| Compound | Space group | Case | Method | Remark | Result | experimental value |
|---|---|---|---|---|---|---|
| Al1 Zr3 | #194 | - | DFT (PBEsol) | - | volume 20.4 Å³ per atom | Al1 Zr3 (Pm-3m): volume = 21.18 Å³/atom (diffraction) |
| molybdenum(IV) selenide | - | 2D form | DFT (LDA) | - | mean in-plane Young's modulus of the sheet 116.3 N/m | - |
| Fe1 Gd2 S5 Sr1 | #140 | - | PBE+U | - | volume 21.9 Å³ per atom | - |
| Ge1 O6 Si2 | #21 | (001)-plane biaxial strain: +1%, cell clamped out of plane | HSE06@PBE | - | computed smallest direct gap 6.688 eV | - |
| T′-praseodymium cuprate | - | - | DFT (PBE) | - | volume 13.4 Å³ per atom | volume = 13.69 Å³/atom (diffraction) |
| Mo1 Ru1 Si1 | #216 | - | DFT (LDA) | - | formation energy -0.24 eV per atom | - |
| Ba1 Br6 Rb2 Sr1 | #14 | - | DFT (PBE) | - | computed band gap 4.40 eV | - |
| Ga3 In1 S1 Se3 | #156 | - | SevenNet-l3i5+D3(BJ) (machine-learned potential) | - | lowest optical phonon at the zone centre (negative if imaginary) 14.91 cm⁻¹ | - |
| Al2 La1 Lu1 O6 | #155 | - | LAK | - | electron effective mass 1.45 electron masses | - |
| V8CO | P4/mmm | at 6 GPa | DFT (PBE) | - | lattice constant a 3.923 Å; lattice constant c 7.800 Å; density 6.026 g/cm³; mean distance to the nearest neighbour 2.115 Å; mean distance from the O site to its 6 nearest neighbours 1.956 Å | - |
| Ge5 Si7 | #8 | - | Tersoff (force field) | without LO-TO splitting | highest zone-center phonon 512 cm⁻¹ | - |
| NaCrRhO4 | Imma | - | PBE+U | - | magnetic moment 0.00 μB per atom | - |
| Ge4 Mn1 Se2 Te3 | #107 | under uniaxial strain of +2% in the [001] direction, other dimensions fixed | DFT (PBE) | - | computed band gap 0.00 eV | - |
| lanthanum indium oxide | #156 | - | DFT (PBEsol) | - | volume 14.2 Å³ per atom | LaInO3 (Pnma): volume = 13.97 Å³/atom (295 K, diffraction) |
| Al1 B4 In1 Mn4 | #65 | - | AM05 | - | density of states within about 0.2 eV of the Fermi level 0.916 states/eV per atom; spin polarisation near the Fermi level 14.96 %; largest spin moment on one atom 0.913 μB | - |
| wurtzite aluminium antimonide | - | - | GW (G0W0@PBE) | - | computed band gap 1.65 eV | AlSb (F-43m): band gap = 1.65 eV (indirect) |
| Ir1 Ni3 Si8 | #123 | - | WC | - | computed band gap 0.00 eV | - |
| Mo1 N2 Ti1 | #194 | biaxially strained by -2% in the (0001) plane | PET-OMat-S (machine-learned potential) | - | lowest optical phonon at the zone centre (negative if imaginary) 127.0 cm⁻¹ | - |
| dinickel phosphide | #189 | - | WC | doubtful: it includes the strain energy of another functional's geometry | formation energy -0.54 eV per atom | formation enthalpy = -44 kcal/mol (298 K) |
| ordered Zr<sub>0.5</sub>Ti<sub>0.5</sub>Si<sub>2</sub> | #12 | biaxially strained by -0.8% in the (100) plane | PET-MAD-S 1.6 (machine-learned potential) | - | energy relative to the unstrained cell 1.864 meV/atom; mean in-plane stress, positive in tension -2.430 GPa | - |
| Al4 Ni3 Pt1 | #123 | - | DFT (LDA) | - | density of states within about 0.2 eV of the Fermi level 0.407 states/eV per atom | - |
| HfZrSnS6 | P3m1 | -1% biaxial strain in the (0001) plane | PET-OMAD-S+D3(BJ) (machine-learned potential) | - | energy relative to the unstrained cell 2.092 meV/atom; mean in-plane stress, positive in tension -1.675 GPa | - |
| cubic potassium metaniobate | - | - | vdW-DF-C09 | - | computed smallest direct gap 2.110 eV | - |
| Pt1 Si4 Ti1 Zr2 | #6 | biaxially strained by -1% in the (100) plane | CHGNet 0.3.0 (machine-learned potential) | - | energy relative to the unstrained cell 1.075 meV/atom; mean in-plane stress, positive in tension -0.990 GPa | - |